[PBEsol] ordered Zr0.75Ti0.25O2 in Pmmm (remark: doubtful): harmonic average of the effective mass of holes over crystal directions = 0.663 m₀
[PBEsol] Bi2FeLaO6 in R3, at 20 gigapascals: maximum atom-resolved spin moment = 3.865 μ_B
[PBE+D4] AlAsIn2Sb2 in Imm2, +3.6% isotropic strain within the (100) plane: V/N = 32.3 Å³ per atom
[r2SCAN] ordered Mg0.6Cd0.4O in Immm, +3% isotropic strain within the (001) plane: calculated band gap = 1.93 eV
[MACE-MPA-0 (machine-learned potential)] BiLuO3 in P3m1: lowest optical phonon frequency at Γ (imaginary shown as negative) = 74.52 cm⁻¹
[r2SCAN] ordered Sn0.5Ge0.125Si0.375 in Pmm2, +1.2% isotropic strain within the (010) plane: ΔE vs. the undeformed cell = 3.067 meV atom⁻¹, mean in-plane stress σ∥ (positive = tensile) = 1.551 GPa
[r2SCAN] Pd4SiGe3 in P21/m: calculated band gap = 0.00 eV
[PBEsol] hexagonal gadolinium chloride, under uniaxial strain of +2% in the [0001] direction, other dimensions fixed: average nearest-neighbor distance = 2.814 Å, shortest Gd nearest-neighbour distance = 2.814 Å, maximum first-shell Gd–neighbour separation r_max = 2.889 Å
[r²SCAN+D3(BJ)] antimony(III) telluride in R-3m, +2% isotropic strain within the (0001) plane: ΔE vs. the undeformed cell = 5.827 meV atom⁻¹, mean in-plane stress σ∥ (positive = tensile) = 1.410 GPa
[r2SCAN] Al2Co2Ga in P3m1: mean density of states in a window of roughly ±0.2 eV centred on EF = 0.768 states/eV per atom
[vdW-DF2] Mo3NbSe8 in Pmm2 (remark: doubtful): mean density of states in a window of roughly ±0.4 eV centred on EF = 0.276 states/eV per atom
[PBEsol] La3InC in Pm-3m: mean density of states in a window of roughly ±0.2 eV centred on EF = 0.747 states/eV per atom, polycrystalline shear modulus in the Voigt-Reuss-Hill approximation = 36.49 GPa, E_VRH = 91.10 GPa, c11 = 111.4 GPa, c12 = 34.73 GPa, c44 = 35.32 GPa
[PBEsol] Al5AsIn2P2Sb4 in Cm, +0.5% [100] uniaxial strain: maximum first-shell P–neighbour separation r_max = 2.584 Å, mean lateral strain ε_lat = -0.162 %
[PBEsol] strontium manganite in Pm-3m, in the SrVO3 lattice: maximum atom-resolved spin moment = 2.629 μ_B [measured: unstrained SrMnO3 (cubic perovskite, Pm-3m): ordered moment = 2.6 μB (for Mn)]
[r²SCAN+rVV10] CrFeLa2O6 in R-3 (remark: doubtful: it includes the strain energy of another functional's geometry): enthalpy of formation = -2.78 eV atom⁻¹
[PET-MAD-S 1.6 (machine-learned potential)] lanthanum hexaboride in Pm-3m, at 7.5 gigapascals (remark: without LO-TO splitting): ω_max(Γ) = 1145 cm⁻¹ [measured: LaB6 (Pm-3m) at ambient pressure: highest zone-centre phonon = 1234 cm⁻¹ (powder, Raman scattering)]
[PBEsol] magnesium phosphide in P-3m1, under biaxial strain of +1% in the (0001) plane, other dimensions fixed: ΔE vs. the undeformed cell = 2.017 meV atom⁻¹, mean in-plane stress σ∥ (positive = tensile) = 1.656 GPa
[PBE] ordered ScGa0.5Al0.5O3 in R3: V/N = 10.5 Å³ per atom
[LDA] ordered Mg0.4Cd0.2Zn0.4Se in Imm2 (remark: doubtful: it includes the strain energy of another functional's geometry): enthalpy of formation = -0.85 eV atom⁻¹
[PBE] ordered Hf0.5Zr0.5O2 in P-4m2: V/N = 11.4 Å³ per atom
[PBEsol+U] O4RuV in Cmmm, -0.5% isotropic strain within the (001) plane: mean density of states in a window of roughly ±0.2 eV centred on EF = 0.582 states/eV per atom, ΔE vs. the undeformed cell = 0.860 meV atom⁻¹, mean in-plane stress σ∥ (positive = tensile) = -1.914 GPa
[PBEsol] Hf3N4Nb in C2/m, under biaxial strain of +2.4% in the (010) plane, other dimensions fixed: mean density of states in a window of roughly ±0.2 eV centred on EF = 0.331 states/eV per atom, mean in-plane stress σ∥ (positive = tensile) = 14.78 GPa
[LAK] alpha-silicon nitride, -1% isotropic strain within the (0001) plane: calculated band gap = 5.95 eV [measured: unstrained Si3N4 (P31c): optical gap = 5.6 eV (powder, diffuse reflectance edge)]
[r2SCAN] titanium disilicide in Immm (remark: without LO-TO splitting): ω_max(Γ) = 325 cm⁻¹
[PBEsol] Os2Th in Fd-3m: mean density of states in a window of roughly ±0.2 eV centred on EF = 0.849 states/eV per atom, polycrystalline shear modulus in the Voigt-Reuss-Hill approximation = 32.65 GPa, E_VRH = 93.54 GPa, c11 = 270.6 GPa, c12 = 210.6 GPa, c44 = 34.54 GPa
[CHGNet 0.3.0 (machine-learned potential)] cubic perovskite lead metastannate, +1% [001] uniaxial strain: ΔE vs. the undeformed cell = 0.734 meV atom⁻¹, uniaxial stress (+ tensile, − compressive) = 1.679 GPa
[LDA] Ga3AlP4 in Cm: V/N = 19.8 Å³ per atom
[LDA] 2H-copper gallium oxide: bulk modulus = 173 GPa [measured: CuGaO2 (delafossite, R-3m): bulk modulus = 202 GPa (powder)]
[PBE] rock-salt AgCl in Fm-3m: average high-frequency dielectric constant = 4.947, orientationally averaged refractive index in the long-wavelength limit = 2.224, Δn (ne − no) = 0.000 [measured: electronic permittivity = 4.04 (NaCl type), refractive index = 2 (rounded)]
[PBEsol] GeSiO4 in C2: D_calc = 2.914 g cm⁻³, average nearest-neighbor distance = 1.650 Å, unit cell dimension a = 4.986 Å, cell length b = 8.910 Å, lattice constant c = 8.454 Å, β angle of the conventional unit cell = 91.39 deg
[r2SCAN] ordered Rb0.5K0.5Br0.5I0.5 in P4/mmm, under biaxial strain of +3.6% in the (001) plane, other dimensions fixed: harmonic average of the effective mass of holes over crystal directions = 1.540 m₀
[PBEsol] Ag3AsS3 in R3c: unit cell dimension a = 10.63 Å, lattice constant c = 8.777 Å, D_calc = 5.737 g cm⁻³, average nearest-neighbor distance = 2.349 Å [measured: a = 10.816, c = 8.695 Å (299 K, powder XRD), density = 5.57 g/cm³ (proustite, 298 K)]